First-principles data

When the (11-20) surface of TiVO3 (R3c) is calculated with r2SCAN+U+rVV10, the surface energy per unit area is 1.88 J m-2.
We ran r2SCAN on a (010) slab of Ge2Y (Cmmm, orthorhombic) and found that its N2 adsorption energy ΔE_ads in the molecular state from r2SCAN is -0.22 eV.
We ran r2SCAN on Ag5Pd6Sn (Pmmm, orthorhombic) and found that its atomic volume is 16.2 Å^3/atom.
We ran HSE06 on Ag3AsS4 (Pmn21, orthorhombic) and found that its heat of formation is -0.17 eV per atom.
We ran HSE06 on La7Y24SnO48 (R-3) and found that its heat of formation is -3.57 eV per atom.
When a (001) slab of Pt5SiY (P4/mmm, tetragonal) is calculated with r2SCAN, the surface energy per unit area is 1.83 J m-2.
When CdIn2S2Se2 (F-43m, cubic) is calculated with r2SCAN, the mass per unit volume is 5.35 g/cm³, the E_compound − E_competing phases is 24 meV atom⁻¹ and the atomisation energy per atom is 3.16 eV per atom.
In the lab, P2Zn (P43212) shows a smallest direct gap of 2.46 eV (optical spectra). When tetragonal P2Zn is calculated with HSE06, the calculated Eg (direct) is 2.28 eV.
When Ga(CH2N2)(CH4N2)(CH5PO3N2)2(PO3)(OH)2·H2O (P1) is calculated with HSE06+D3, the atomic volume is 9.3 Å^3/atom.
When MoN2Zr (Pnma, orthorhombic) is calculated with r2SCAN, the crystal elongation from the Wulff construction is 1.05, the flatness of the Wulff construction is 1.02, the area fraction of the dominant facet family in the Wulff shape is 30 %, the average surface energy of the equilibrium crystal shape is 2.065 J m-2, the E_f of a 5 nm nanoparticle is -1.104 eV per atom and the Wadell sphericity of the Wulff polyhedron is 0.95.
When the N(i) defect in GeN2Zr3 (P63/mmc, hexagonal) is calculated with r2SCAN, the interstitial nitrogen binding energy is 0.59 eV, the volume change on inserting one N atom is 4.7 Å³ and the ΔM_tot of the cell on adding one N atom is 0.00 μ_B.
When the Zn(i) defect in Cu2HgS2Se2Sn (C2, monoclinic) is calculated with the study of a defect (r2SCAN, against HSE06's band edges), the formation energy of the defect with the Fermi level at mid-gap, under growth conditions that favour it is 1.56 eV and the interstitial E_f at EF = Eg/2 (elemental chemical potential) is 0.30 eV.
We ran r2SCAN+rVV10 on a (10-2) slab of K6O7Si2 (P21/c, monoclinic) and found that its semilocal electron affinity χ = E_vac − EC is -0.42 eV and its ionisation energy I at the semilocal level is 3.83 eV.
When Ce2O2Te (I4/mmm, tetragonal) is calculated with r2SCAN, the B0 is 71 GPa.
When hexagonal GaO3Y (P63cm, hexagonal) is calculated with HSEsol, the calculated bandgap energy is 4.80 eV.
When LaGeBO5 (P31) is calculated with r2SCAN, the heat of formation is -2.78 eV per atom.
We ran r2SCAN on triclinic CaHO4P (P1, triclinic) and found that its net spin moment is 0.00 μB per atom.
When BiSbSe3 (Pnma, orthorhombic) is calculated with HSE06+D3, the atomic volume is 26.0 Å^3/atom.
When a (001) slab of Ba7O32Sr8Ta (P1, triclinic) is calculated with r2SCAN, the surface energy per unit area is 0.52 J m-2.
We ran r2SCAN+rVV10 on a neutral Sc vacancy in Ag3ScCl6 (R-3) and found that its M_tot(with vacancy) − M_tot(pristine) is 2.99 μ_B.
We ran r2SCAN on a (010) slab of AgO48Pb16Ti3Zr12 (P1, triclinic) and found that its surface energy per unit area is 0.98 J m-2.
We ran r2SCAN on Ga8Mg3Zn3 (Immm, orthorhombic) and found that its net spin moment is 0.00 μB per atom.
We ran r2SCAN on a (010) slab of Bi2La3Te (Immm, orthorhombic) and found that its H2O adsorption energy ΔE_ads in the molecular state from r2SCAN is -0.77 eV.
We ran r2SCAN on Ho2InSe (Cmcm, orthorhombic) and found that its mass per unit volume is 8.58 g/cm³, its E_compound − E_competing phases is -1 meV atom⁻¹ and its total DOS at the Fermi energy is 0.42 per eV per atom.
When GeO5Ra3 (I4/mcm, tetragonal) is calculated with r2SCAN, the net spin moment is 0.00 μB per atom.
We ran HSE06 on Rb2SbBr5 (Pnma) and found that its calculated bandgap energy is 2.88 eV.
We ran r2SCAN on Li4GeO4 (Cmcm) and found that its heat of formation is -2.15 eV per atom.
When AlBiS3 (Ama2, orthorhombic) is calculated with HSE06+D3, the calculated Eg (direct) is 2.77 eV, the bandgap calculated with spin–orbit coupling (SOC) is 2.03 eV, the mass per unit volume is 4.53 g/cm³ and the E_compound − E_competing phases is 90 meV atom⁻¹.
We ran HSE06 on Ga3O7SmSr (Cmm2, orthorhombic) (remark: 4f moments left out) and found that its net spin moment is 0.00 μB per atom.
When a (112) slab of Mg7Tl5 (Cmmm, orthorhombic) is calculated with r2SCAN+rVV10, the work function is 3.83 eV.
We ran the study of doping limits (r2SCAN, against HSE06's band edges) on OsSi2 (Cmce, orthorhombic) and found that its n-type dopability limit below the conduction-band minimum (CBM) is -0.04 eV, its VBM-referenced Fermi energy at the hole-doping limit is -0.51 eV and its min(n-type doping limit below CBM, p-type doping limit above VBM) is -0.51 eV.
We ran RPBE on a (0001) slab of Cu2GdLiSb2 (P-3m1, trigonal) and found that its ΔE_H (RPBE) is 0.53 eV, its ΔE_S (RPBE) is -0.41 eV and its RPBE adsorption energy difference E_ads(H) − E_ads(S) is 0.94 eV.